Computed values

LDA+U predicts that hexagonal AgCuAl₂O₄ [P6̄m2, No. 187] (biaxially strained by -1.2% in the (0001) plane) has a static dielectric constant of 9.7. r²SCAN gives MgSiS3 [R-3] a static dielectric constant of 13.6. GGA-PBEsol gives Ag2HPS4 [P1] a static dielectric constant of 10.5. GGA-PBEsol gives trigonal La₄Y₂O₉ [P3m1, No. 156] a static dielectric constant of 23.6. GGA-PBEsol predicts that ZnAl₂O₄ spinel (biaxially strained by -1% in the (110) plane) has a static dielectric constant of 8.8. In experiments on unstrained ZnAl2O4 (Fd-3m), the static permittivity is 8.5 (microwave dielectric measurement). r²SCAN gives orthorhombic K₂MgH₃F [Immm, No. 71] (at a pressure of 1.5 GPa) a static dielectric constant of 6.4. r²SCAN+D3(BJ) predicts that zinc-blende MgSe [F-43m] (-1.5% biaxial strain in the (001) plane) has a static dielectric constant of 6.5. GGA-PBEsol predicts that cubic Na₇LiTe₄ [P4̄3m, No. 215] has a static dielectric constant of 8.3. GGA-PBEsol gives monoclinic CsNaK₄I₆ [C2/m, No. 12] a static dielectric constant of 6.7. GGA-PBEsol predicts that trigonal CdGeTeO₆ [P312, No. 149] has a static dielectric constant of 11.3. GGA-PBEsol gives tetragonal InAl₄N₅ [I4̄, No. 82] a static dielectric constant of 9.4. GGA-PBEsol predicts that hexagonal GeO₂ has a static dielectric constant of 6.4. As measured, GeO2 (P42/mnm) has a static permittivity of 14.5 (single crystal, in the basal plane, infrared reflectance). r²SCAN gives monoclinic Sr₂V₂O₇ [C2/m, No. 12] a static dielectric constant of 8.3. GGA-PBEsol gives monoclinic NaSbO₂ [C2/c, No. 15] (remark: doubtful) a static dielectric constant of 16.3. GGA-PBEsol gives tetragonal CaPb₄Se₄S [I4/m, No. 87] (remark: doubtful) a static dielectric constant of 68.3. r²SCAN gives scheelite-type SrMoO₄ [I4₁/a, No. 88] a static dielectric constant of 9.2. Experiment gives it a static permittivity of 9.49 (ceramic, microwave frequency). r²SCAN gives monoclinic Li₂SiO₃ [Cc, No. 9] a static dielectric constant of 5.8. When Li2SiO3 (Cmc21) is measured, the static permittivity is 6.7 (1 kHz to 10 MHz). r²SCAN predicts that cubic Ba₂CdH₆ [Fm3̄m, No. 225] has a static dielectric constant of 20.4. r²SCAN gives monoclinic Na₃LiSr₂O₄ [Cm, No. 8] (biaxially strained by -2% in the (100) plane) a static dielectric constant of 10.5. r²SCAN gives K5LiO2Po [P4/mmm] a static dielectric constant of 7.3. r²SCAN gives tetragonal NaGaS₂ [I4̄2d, No. 122] (same cell size and shape as AgGaS₂) a static dielectric constant of 6.5. r²SCAN+D3(BJ) gives rhombohedral Y₃ScO₆ [R3̄, No. 148] a static dielectric constant of 12.9. r²SCAN gives monoclinic Sr₄Br₃Cl₅ [Pm, No. 6] (+3.6% [100]/[010] shear strain) a static dielectric constant of 6.0. GGA-PBEsol gives tetragonal Mg₂Zn₃S₅ [I4̄m2, No. 119] (same cell size and shape as Mg₂Zn₃Se₅) a static dielectric constant of 10.4. r²SCAN predicts that monoclinic AuAsO₂ [P2₁/m, No. 11] (+1.6% equibiaxial strain in (001), other strain components zero) (remark: doubtful: this method may have relaxed the cell to another structure than the given one) has a static dielectric constant of 13.4. GGA-PBEsol predicts that orthorhombic Mg₂ZnCdSn₂O₈ [Imm2, No. 44] has a static dielectric constant of 10.5. r²SCAN gives monoclinic MgZnCdSe₃ [P2₁, No. 4] a static dielectric constant of 8.5. GGA-PBEsol gives MgAl2O4 spinel [Fd-3m] (+2.4% uniaxial strain along [111]) a static dielectric constant of 8.6. When unstrained MgAl2O4 (Fd-3m) is measured, the static permittivity is 8.75 (microwave dielectric measurement). GGA-PBEsol gives Sr3Ti2SnO9 [P-3m1] (remark: doubtful: two programs disagree under PBEsol) a static dielectric constant of 112.7. GGA-PBEsol predicts that tetragonal BaSrTa₂N₂O₄ [I4mm, No. 107] (remark: doubtful) has a static dielectric constant of 48.7. r²SCAN predicts that monoclinic Al₅P₃As₂ [Cm, No. 8] (at a pressure of 2 GPa) has a static dielectric constant of 9.7. GGA-PBEsol gives cubic Rb₂MgCdF₆ [Fm3̄m, No. 225] (biaxially strained by +2.25% in the (001) plane) a static dielectric constant of 9.3.